Computed values

Q: What does revPBE give for rock-salt strontium oxide (remark: without LO-TO splitting)?
A: The highest zone-center phonon frequency is 177 cm-1.
As measured, it has a highest zone-centre phonon of 224.2 cm⁻¹ (TO mode).

Task: estimate the revTPSS result for FeB-type hafnium monosilicide in Pnma.
Answer: formation energy -0.95 eV/atom
Experiment gives it a formation enthalpy of -142 kJ/mol (298 K).

Q: What does rev-vdW-DF2 give for Ti3AlC2 in P63/mmc?
A: The elastic constant C33 is 300 GPa, the elastic constant C44 is 122 GPa and the elastic constant C66 is 142 GPa.

Q: What does r²SCAN+rVV10, corrected for spin-orbit coupling give for thallium(I) telluride in C2/c?
A: The formation energy is -0.28 eV/atom.
In the lab, Tl2Te (C2/c) shows a formation enthalpy of -92 kJ/mol (298 K).

Task: estimate the optB86b-vdW result for europium in Im-3m.
Answer: lattice constant a 4.262 Å

Q: What does HSE give for rhombohedral tetracesium lead hexabromide?
A: The formation energy is -1.72 eV/atom.

Task: estimate the r²SCAN+U, Reuss's bound at 300 K result for nickel orthosilicate in Fd-3m.
Answer: bulk modulus 216 GPa
Experimentally, it has a bulk modulus of 227 GPa (spinel, K' fixed at 4).

Q: What does r²SCAN+D4 give for spinel cadmium chromium selenide in Fd-3m?
A: The lattice constant a is 10.764 Å.
As measured, it has a = 10.733 Å (single crystal, single-crystal X-ray diffraction).

Q: What does HSE give for Ba2TiGe2O8 in Cmm2?
A: The formation energy is -2.57 eV/atom.

Q: What does GGA-PBEsol give for rock-salt CaSe in Fm-3m?
A: The lattice constant a is 5.869 Å.
When it is measured, a = 5.91 Å (rocksalt).

Task: estimate the SCAN, Reuss's bound, as under hydrostatic pressure result for alpha-BiB3O6 in C2.
Answer: bulk modulus 29 GPa
Experimentally, it has a bulk modulus of 38 GPa (high-pressure powder XRD).

Task: estimate the r²SCAN result for europium orthovanadate in I4$_1$/amd.
Answer: calculated band gap 0.50 eV

Q: What does vdW-DF-cx give for Rb3Ti3O(PO4)3(P2O7) in Pca21?
A: The lattice constant a is 18.359 Å, the lattice constant b is 6.326 Å and the lattice constant c is 14.850 Å.
When Rb3Ti3O(PO4)3(P2O7) (Pca21) is measured, a = 18.297, b = 6.304, c = 14.794 Å (orthorhombic, single crystal, 296.15 K, single-crystal XRD, on the paper's own axes).

Q: What does B3LYP give for Cs$_2$CuNbSe$_4$ in Fddd?
A: The formation energy is -1.22 eV/atom.

Q: What does HSE give for scheelite-type potassium periodate?
A: The static dielectric constant is 5.8.
As measured, KIO4 (I41/a) has a static permittivity of 5.09 (scheelite structure, polycrystal, 298 K).

Task: estimate the HSE result for Sn2Ta2O7 in Fd-3m (on the r2SCAN structure).
Answer: calculated least direct gap 2.46 eV

Q: What does r²SCAN+D4 give for CePO4 in P21/c?
A: The volume is 12.5 Å³/atom.
Experiment gives it a volume of 12.48 Å³/atom (diffraction).

Task: estimate the PET-OMat (a learned potential that was trained on PBE), at its own relaxed structure and not DFT's result for alpha-germanium selenide in Pnma.
Answer: formation energy -0.23 eV/atom
Experimentally, GeSe (Pnma) has a formation enthalpy of -50.3 kJ/mol (298.15 K, fluorine combustion calorimetry).

Q: What does r²SCAN+D4 give for cubic perovskite potassium manganese fluoride in Pm-3m?
A: The elastic constant C33 is 128 GPa, the elastic constant C44 is 25.1 GPa and the elastic constant C66 is 25.1 GPa.
Measurements on KMnF3 (Pm-3m) find a C44 of 27.27 GPa (perovskite, 293 K, sound velocity).

Q: What does HSEsol give for B4C in Cm?
A: The calculated band gap is 3.76 eV.
In experiments on B4C (rhombohedral, R-3m), the band gap is 2.1 eV (298 K, listed as direct).

Q: What does PET-OMat, Reuss's bound at 300 K, on a structure that the potential relaxed and DFT didn't give for dhcp lanthanum?
A: The bulk modulus is 22 GPa.
Experiment gives it a bulk modulus of 24.3 GPa (dhcp).

Task: estimate the revPBE result for TiB in Pnma.
Answer: volume 10.8 Å³/atom
Measurements on TiB (Pnma) find a volume of 10.67 Å³/atom (diffraction).

Task: estimate the vdW-DF3-opt2 result for rhombohedral lithium niobate in R3c.
Answer: lattice constant a 5.139 Å and lattice constant c 13.888 Å
In the lab, it shows a = 5.148, c = 13.863 Å (single crystal, congruent composition).

Q: What does r²SCAN give for natrotantite (Na$_2$Ta$_4$O$_{11}$)?
A: The volume is 12.0 Å³/atom.
In experiments on it, the volume is 11.99 Å³/atom (diffraction).